Simulation summary

formula	space group	case	theory	remark	result	observed
Pb<sub>5</sub>SSe<sub>2</sub>Te<sub>2</sub>	R3m	-	PBEsol	without LO-TO splitting	top optical phonon 193 cm⁻¹	-
Rb<sub>2</sub>SrCd<sub>2</sub>S<sub>4</sub>	C2/m	-	HSE06	-	theoretical smallest direct gap 2.776 eV	-
Mg<sub>2</sub>Zn<sub>3</sub>S<sub>4</sub>Se	Imm2	-	WC	doubtful	hole mass (harmonic mean over directions) 0.502 m_e	-
YLuBiO<sub>2</sub>	I4mm	-	r2SCAN	-	theoretical band gap 0.0 eV	-
Ni<sub>2</sub>Ga<sub>2</sub>Sn	P-3m1	biaxial ε<sub>∥</sub> = -4.5%, (0001) plane	HSE06	-	density of states within about 0.2 eV of the Fermi level 0.213 states/eV per atom; energy relative to the unstrained cell 47.90 meV/atom; mean in-plane stress, positive in tension -10.73 GPa	-
PdP<sub>2</sub>O<sub>6</sub>	Pmna	-	MACE-MPA-0 (machine-learned potential)	-	volume 15 Å³ per atom	volume 13.41 Å³/atom (diffraction)
sodium arsenide (Na<sub>3</sub>As)	Pm-3m	-	PET-OMAD-S (machine-learned potential)	without LO-TO splitting	top optical phonon 246 cm⁻¹	-
Sr<sub>2</sub>RhZn	Amm2	-	PBEsol	-	Poisson's ratio (Hill average) 0.265; longitudinal speed of sound in a polycrystal 3.341 km/s; transverse speed of sound in a polycrystal 1.889 km/s; elastic Debye temperature 208.1 K	-
HgZn3SSe3	Cm	-	Stillinger-Weber (force field)	-	bulk modulus 69 GPa	-
TiRuFeGe	F-43m	uniaxial [001] strain of +3%	HSE06	-	volume 13 Å³ per atom	-
In<sub>4</sub>AlGaN<sub>6</sub>	Pm	uniaxial [100] strain of +2%	HSE06	-	theoretical smallest direct gap 1.168 eV; energy relative to the unstrained cell 3.455 meV/atom; uniaxial stress, positive in tension 4.067 GPa	-
copper germanium sulfide (Cu<sub>2</sub>GeS<sub>3</sub>)	Imm2	-	PET-OMAD-S (machine-learned potential)	-	volume 18 Å³ per atom	-
In5GaP5As	P3m1	+2% biaxial strain in the (11-20) plane	GFN1-xTB (tight binding)	without LO-TO splitting	top optical phonon 346 cm⁻¹	-
GaSbS2	P2/c	-	HSE06	-	density of states within about 0.4 eV of the Fermi level 0.104 states/eV per atom; highest zone-centre vibration of the computed cell 356.0 cm⁻¹	-
cubic antiperovskite Ca3GeO	Pm-3m	-	LDA	without LO-TO splitting	top optical phonon 370 cm⁻¹	-
Y<sub>2</sub>N	R-3m	-	mBEEF	-	energy of formation -1.2 eV per atom	-